First-principles data

NdCuAg (space group C2/m), neutral Cu monovacancy, copper chemical potential at its upper limit by r2SCAN meta-GGA → defect formation energy 0.63 eV
Rb2Zn5As4 (space group Cmcm) by HSE06 hybrid DFT → calculated energy gap 1.00 eV
Y2SnI2 (space group R-3m) by r2SCAN+rVV10 → incompressibility 25 GPa
CrMo17N36 (space group R3m) by r2SCAN meta-GGA → incompressibility 347 GPa
HfNi3 (01-12) surface (space group R-3m), without spin polarization by r2SCAN+rVV10 → surface formation energy 2.79 J/m^2
Sc2Pd3Ga (space group P-3m1) by r2SCAN meta-GGA → modulus of elasticity in shear 15 GPa, Young's modulus of elasticity 43 GPa
Lu2O2S (space group P-3m1) by HSE06 hybrid DFT → calculated minimum direct energy gap 4.29 eV; vs lab value: band gap 4.48 eV (powder, diffuse reflectance)
Gd2S3-type scandia (space group Pnma), without spin polarization by r2SCAN meta-GGA → incompressibility 180 GPa; vs lab value: Sc2O3 (Ia-3): bulk modulus 189 GPa (powder, equation of state)
indium antimonide (InSb), Fe interstitial by the study of a defect (r2SCAN, against HSE06's band edges) → defect formation energy at mid-gap under the most favorable growth conditions 2.17 eV, interstitial E_f at E_F = E_g/2 (elemental chemical potential) 2.17 eV
Y3BiS6 (space group P2_1/m) by r2SCAN meta-GGA → electronic part of the relative permittivity at the r²SCAN level 7.45
TlRe6Se8Cl3 (space group P-1) by r2SCAN+rVV10 → incompressibility 33 GPa
BaCd2Cl6 (space group P-31m) by r2SCAN+rVV10 → crystal density 3.65 g/cc, ΔE vs. competing phases 42 meV atom⁻¹, E_coh 3.34 eV per atom